1. SnSb2Te4 in R-3m, no. 166, 2D sheet, 2-layer: vdW-DF2 valence band maximum below the vacuum level 4.87 eV
2. ordered GeTe0.5S0.5, 2D sheet: DFT-LDA valence band maximum below the vacuum level 4.39 eV
3. TiSiO4(0 0 1) slab in P2_1, no. 4, d_slab = 4.8 Å: DFT (PBEsol) valence band maximum below the vacuum level 6.28 eV
4. Sn2PtS3Se3 in Cm, sheet, 1 layer: r2SCAN meta-GGA (remark: doubtful) valence band maximum below the vacuum level 6.03 eV
5. ZrO2(1 0 0) slab in C2/m, no. 12, d_slab = 12.6 Å: DFT-LDA valence band maximum below the vacuum level 7.31 eV
6. Pb2SnSeTe2 in Imm2, (100) surface, 6.7 Å film: HSE06 hybrid DFT (remark: doubtful: the step to a band edge, which was taken from another method's bands, may not hold here) valence band maximum below the vacuum level 4.43 eV
7. delta-GaSe, 2D sheet, 4-layer: DFT-LDA (remark: doubtful) valence band maximum below the vacuum level 5.46 eV; vs measured: GaSe (P-6m2): ionisation energy = 5.4 eV (ultraviolet photoemission in ultrahigh vacuum)
8. ordered Sc0.5In0.5N, (110) surface slab, film thickness ~9 Å, {100}-oriented with respect to the parent cubic axes, Y in place of the outermost Sc: r2SCAN meta-GGA valence band maximum below the vacuum level 3.30 eV
9. Sn4TeS3Se4 in P3m1, no. 156, 2D sheet, 1L nanosheet: r2SCAN meta-GGA valence band maximum below the vacuum level 6.26 eV
10. rock-salt MgSe(0 0 1) slab in Fm-3m, no. 225, d_slab = 8.2 Å: DFT (PBE) valence band maximum below the vacuum level 5.35 eV
11. orthorhombic MgGeN2(1 0 0) slab, d_slab = 5.5 Å: PW91 valence band maximum below the vacuum level 4.73 eV
12. ordered Ga0.25In0.75As(11-20) slab in R3m, no. 160, d_slab = 4.3 Å: DFT (PBE) valence band maximum below the vacuum level 5.15 eV
13. Hf2ZrSeS5, sheet: DFT (PBEsol) valence band maximum below the vacuum level 6.04 eV
14. Pb4SnSe5(1 0 0) slab in I4/mmm, no. 139, d_slab = 8.6 Å: DFT (PBE) valence band maximum below the vacuum level 4.33 eV
15. Ge2Sb2Se5 in P-3m1, no. 164, 2D sheet, 2-layer: rev-vdW-DF2 valence band maximum below the vacuum level 5.15 eV
16. WSSe in R3m, no. 160, 2D sheet, 1L nanosheet: PBE+D3(BJ) (remark: doubtful) valence band maximum below the vacuum level 5.77 eV
17. ordered Sc0.8In0.2N(0 1 0) slab in Immm, no. 71, d_slab = 6.8 Å: DFT (PBEsol) valence band maximum below the vacuum level 3.87 eV
18. ZnSiAsBi(11-20) slab in R3m, no. 160, d_slab = 8.3 Å: DFT (PBEsol) valence band maximum below the vacuum level 4.63 eV
19. ordered In0.5Ga0.5S, 2D sheet: SCAN (remark: doubtful) valence band maximum below the vacuum level 6.70 eV
20. ZnSiN2(11-20) slab in R-3m, no. 166, d_slab = 7.1 Å: DFT (PBE) valence band maximum below the vacuum level 4.57 eV
21. sphalerite-type CdSe(1 1 0) slab, d_slab = 6.5 Å: PBE0@PBE valence band maximum below the vacuum level 6.56 eV; vs measured: CdSe (phase not stated): ionisation energy = 6.62 eV (single crystal, (110) face, 1x1 surface)
22. ordered InAs0.5Sb0.5(1 0 0) slab in Pmn2_1, no. 31, d_slab = 4.5 Å: HSEsol valence band maximum below the vacuum level 5.44 eV
23. Cs3OCl in Pnma, (010) surface, 4.5 Å film: DFT-LDA valence band maximum below the vacuum level 1.95 eV
24. BaNa2S2(11-20) slab in P-3m1, no. 164, d_slab = 9.1 Å: DFT (PBE) valence band maximum below the vacuum level 4.34 eV
25. ordered InBr0.5I0.5 in Amm2, no. 38, 2D sheet, 3-layer: rev-vdW-DF2 (remark: doubtful) valence band maximum below the vacuum level 4.78 eV
26. beta-Zn2V2O7(1 1 0) slab in C2/m, no. 12, d_slab = 5.0 Å: DFT (PBEsol) valence band maximum below the vacuum level 7.66 eV
27. SiO2, (001) surface slab, t ≈ 9 Å, outermost O atoms replaced with S: PBE+D3 valence band maximum below the vacuum level 7.07 eV
28. BaSnS2(0 1 0) slab in P2_1/c, no. 14, d_slab = 11.9 Å: DFT-LDA valence band maximum below the vacuum level 3.91 eV
29. cubic SrF2(3 1 1) slab, d_slab = 10.6 Å: DFT (PBEsol) valence band maximum below the vacuum level 6.61 eV; vs measured: SrF2 (Fm-3m): ionisation energy = 10.96 eV (printed as work function, Fermi energy plus half the gap)
30. chalcopyrite AgGaS2 in I-42d, (110) surface, 8.2 Å film: DFT (PBEsol) valence band maximum below the vacuum level 5.99 eV
31. ZnGeN2(11-20) slab in R3m, no. 160, d_slab = 6.4 Å: DFT (PBEsol) valence band maximum below the vacuum level 5.65 eV
32. Zn3STe2(0 1 0) slab in Cm, no. 8, d_slab = 18.9 Å: HSE06@PBE valence band maximum below the vacuum level 5.63 eV